Computed values

1. AlInN2 in P3m1, +0.8% biaxial strain in the (0001) plane: GGA-PBE cell volume per atom 13.4 Å3/atom
2. gold(I) sulfide (Au2S) in Pn-3m: GGA-PBE cell volume per atom 25.7 Å3/atom [lab value: volume 21.09 Å³/atom (diffraction)]
3. Sc2InN3 in P-3m1: PET-OMat-S (machine-learned potential) cell volume per atom 12.0 Å3/atom
4. B1 titanium carbide: GGA-PBEsol cell volume per atom 9.9 Å3/atom [lab value: volume 10.13 Å³/atom (diffraction)]
5. rock-salt scandium arsenide, at 10 GPa: GGA-PBEsol cell volume per atom 18.2 Å3/atom [lab value: ScAs (Fm-3m) at ambient pressure: volume 20.39 Å³/atom (diffraction)]
6. niobium arsenide (NbAs) in P-6m2: GGA-PBEsol cell volume per atom 17.1 Å3/atom [lab value: NbAs (I41md): volume 17.39 Å³/atom (diffraction)]
7. Ge3LaRh in I4mm: PET-OMat-S (machine-learned potential) cell volume per atom 20.3 Å3/atom
8. magnesium oxide (MgO), +1% biaxial strain in the (110) plane: r²SCAN+rVV10 cell volume per atom 9.3 Å3/atom [lab value: unstrained MgO (Fm-3m): volume 9.34 Å³/atom (300 K, diffraction)]
9. Ta in Im-3m, at 4.5 GPa: GGA-PBEsol cell volume per atom 17.3 Å3/atom [lab value: Ta (Im-3m) at ambient pressure: volume 18.01 Å³/atom (diffraction)]
10. CNbW in P4/nmm: PET-MAD-S 1.6 (machine-learned potential) cell volume per atom 13.1 Å3/atom
11. As2BGa in P-4m2, -2% biaxial strain in the (001) plane: PET-MAD-S 1.6 (machine-learned potential) cell volume per atom 17.4 Å3/atom
12. Y2C in R-3m, +3% uniaxial strain along [0001]: r²SCAN cell volume per atom 23.7 Å3/atom [lab value: unstrained Y2C (R-3m): volume 22.71 Å³/atom (diffraction)]
13. YScAlN3 in P3m1: PET-OMAD-S (machine-learned potential) cell volume per atom 11.2 Å3/atom
14. Al2AsSb in P-4m2: GGA-PBEsol cell volume per atom 26.0 Å3/atom
15. cubic perovskite cesium cadmium bromide: PW91 cell volume per atom 35.1 Å3/atom [lab value: volume 30.28 Å³/atom (diffraction)]
16. LaRhSi3 in I4mm: GGA-PBE cell volume per atom 18.2 Å3/atom
17. delafossite copper aluminum oxide in R-3m: PBE+U cell volume per atom 10.4 Å3/atom [lab value: volume 10.04 Å³/atom (diffraction)]
18. TaNbAl6 in Cmmm: GGA-PBEsol cell volume per atom 15.6 Å3/atom
19. body-centered tetragonal indium, +1% uniaxial strain along [100]: r²SCAN cell volume per atom 26.3 Å3/atom [lab value: unstrained In (I4/mmm): volume 25.49 Å³/atom (diffraction)]
20. hcp rhenium, +2.4% biaxial strain in the (0001) plane: GGA-PBE cell volume per atom 15.4 Å3/atom [lab value: unstrained Re (P63/mmc): volume 14.71 Å³/atom (diffraction)]
21. alpha-zirconium, +2.4% uniaxial strain along [11-20]: PW91 cell volume per atom 23.5 Å3/atom [lab value: unstrained Zr (P63/mmc): volume 23.28 Å³/atom (diffraction)]
22. SbSr in P-62m: DFT-LDA cell volume per atom 34.5 Å3/atom
23. antifluorite Rb2Se in Fm-3m: r²SCAN cell volume per atom 43.5 Å3/atom [lab value: volume 42.97 Å³/atom (diffraction)]
24. gold (Au): GGA-PBE cell volume per atom 17.9 Å3/atom [lab value: volume 16.96 Å³/atom (diffraction)]
25. AgRhO2 in R-3m: GGA-PBE (remark: doubtful: it relaxed to a cell whose proportions differ from the given one's by over 8%) cell volume per atom 12.9 Å3/atom
26. γ-TiAl in P4/mmm, +1% uniaxial strain along [110]: r²SCAN cell volume per atom 16.1 Å3/atom
27. TaSiN2 in P3m1: MACE-MPA-0 (machine-learned potential) cell volume per atom 11.2 Å3/atom
28. GaBP2 in P3m1: GGA-PBEsol cell volume per atom 15.6 Å3/atom
29. WAs2 in C2/m: GGA-PBEsol cell volume per atom 16.7 Å3/atom
30. As2Ga3N in I-4m2: GGA-PBEsol cell volume per atom 18.3 Å3/atom
31. CuAu-ordered AsGa2P in P-4m2: GGA-PBE cell volume per atom 22.6 Å3/atom
32. gallium antimonide (GaSb): GGA-PBE cell volume per atom 30.5 Å3/atom